EuBi2O4Cl (P4/mmm, tetragonal) | r2SCAN | atomic volume 17.1 Å³/atom; vs expt.: volume 16.82 Å³/atom (diffraction)
Mg4Ni5Si3 (Amm2, orthorhombic) | r2SCAN | atomic volume 13.1 Å³/atom
Fe(OH)2Cl·H2O (P1, triclinic) | r2SCAN+rVV10 | atomic volume 9.7 Å³/atom
Ca6PtCd3 (Immm, orthorhombic) | r2SCAN | atomic volume 29.9 Å³/atom
Be2Ti2N3 (R-3m, rhombohedral) | r2SCAN | atomic volume 8.2 Å³/atom
CoFe4GaO8 (P21) | r2SCAN+U | atomic volume 10.6 Å³/atom
MoBrF2 (Immm, orthorhombic) | r2SCAN+rVV10 | atomic volume 20.2 Å³/atom
Be5B7 (P-43m, cubic) | PBE | atomic volume 6.9 Å³/atom
CoZnAl2 (P42nm, tetragonal) | r2SCAN | atomic volume 15.1 Å³/atom
SiO2 (P-4m2, tetragonal) | PBE | atomic volume 20.9 Å³/atom; vs expt.: SiO2 (P3121): volume 12.56 Å³/atom (diffraction)
Cs4Zr3Br12 (R-3m, rhombohedral) | r2SCAN+rVV10 | atomic volume 33.7 Å³/atom
KLuMn2O6 (Cmmm, orthorhombic) | r2SCAN | atomic volume 10.4 Å³/atom
CeCrTaO6 (P-1, triclinic) | PBE | atomic volume 13.2 Å³/atom
NASICON-type Na3Sc2(PO4)3 (Cc, monoclinic) | HSE06 | atomic volume 12.8 Å³/atom; vs expt.: volume 13.03 Å³/atom (diffraction)
K2Na2BeP2 (R-3m) | r2SCAN | atomic volume 27.7 Å³/atom
V2Mn2AlC3 (P63/mmc, hexagonal) | PBEsol | atomic volume 9.8 Å³/atom
ClF5 (Cmc21) | r2SCAN+rVV10 | atomic volume 13.3 Å³/atom
LiTi2B6 (P6/mmm, hexagonal) | PBE | atomic volume 8.5 Å³/atom
CuNi4O8 (Cm, monoclinic) | r2SCAN+U | atomic volume 9.5 Å³/atom
MgCN2 (P63/mmc, hexagonal) | HSE06 | atomic volume 10.9 Å³/atom
LiMo3NS5 (Cm, monoclinic) | r2SCAN+rVV10 | atomic volume 16.2 Å³/atom
La2CuZrO6 (P21/c, monoclinic) | r2SCAN | atomic volume 13.4 Å³/atom
CrSCl (F-43m, cubic) | r2SCAN+rVV10 | atomic volume 20.0 Å³/atom
SnNbS2 (P63/mmc) | r2SCAN | atomic volume 21.2 Å³/atom; vs expt.: volume 20.78 Å³/atom (diffraction)